Simulation summary

At the HSE06 level, ZrAuAl (F-43m) (biaxially strained by +2% in the (001) plane, cell otherwise fixed) shows a theoretical smallest direct gap of 0.781 eV.
According to DD-r²SCANH, ordered In₀.₆Al₀.₄P₀.₈Sb₀.₂ (Imm2) has a theoretical smallest direct gap of 1.542 eV.
According to LDA, Cu2HgI4 (P-42m) has a theoretical smallest direct gap of 0.396 eV. When Cu2HgI4 (I-42m) is measured, the band gap is 1.96 eV (film, optical measurement).
According to M08-HX, InAl4P4Sb (R3m) (+1.5% uniaxial strain along [11-20]) has a theoretical smallest direct gap of 3.629 eV.
According to HSE06, NaScRuH₆ (F-43m) has a theoretical smallest direct gap of 3.950 eV and a hole mass (harmonic mean over directions) of 5.238 m_e.
According to PBEsol, ordered Ga₀.₂₅Al₀.₇₅N (P-4m2) (+2% isotropic strain within the (100) plane) has a theoretical smallest direct gap of 2.942 eV. When Ga0.25Al0.75N (alloy, wurtzite, P63mc) is measured, the band gap is 5.25 eV (film, 300 K, deep-UV photoluminescence).
According to HSE03, TiTeSe2S2 (P-1) has a theoretical smallest direct gap of 0.358 eV.
At the r²SCAN level, RhAsS (P2₁3) shows a theoretical smallest direct gap of 1.771 eV.
At the HSE06 level, BaSbO₃ (R-3) (-1.5% isotropic strain within the (11-20) plane) shows a theoretical smallest direct gap of 2.797 eV, an energy relative to the unstrained cell of 4.550 meV/atom and a mean in-plane stress, positive in tension of -3.390 GPa. Experiment gives unstrained BaSbO3 (breathing-distorted cubic perovskite, Fm-3m) a smallest direct gap of 2.54 eV (powder, 300 K, diffuse reflectance spectroscopy).
At the LDA level, germanium oxide (Ima2) shows a theoretical smallest direct gap of 3.790 eV. In the lab, GeO2 (rutile, P42/mnm) shows a band gap of 4.68 eV.
According to HSE06, orthorhombic zinc germanium dinitride has a theoretical smallest direct gap of 3.257 eV. When it is measured, the band gap is 3.4 eV (photoluminescence).
At the GW (G0W0 from HSE06) level, KTlIn2Cl4 (P2/m) shows a theoretical smallest direct gap of 3.530 eV.
According to DD-r²SCANH, indium(II) sulfide (Pnnm) (remark: doubtful: the result may owe much to the strain of another method's geometry) has a theoretical smallest direct gap of 2.808 eV. When it is measured, the smallest direct gap is 2.45 eV (single crystal, 290 K, electroreflectance).
At the r²SCAN level, Al₂AsBi (R3m) (at the lattice parameters of Al₂AsSb) shows a theoretical smallest direct gap of 0.377 eV.
At the HSE06 level, Na₂ZnSiS₄ (I-4) shows a theoretical smallest direct gap of 4.445 eV.
At the GW (G0W0 from HSE06) level, tetragonal potassium azide ([100] axis strained uniaxially by -3%) shows a theoretical smallest direct gap of 7.703 eV.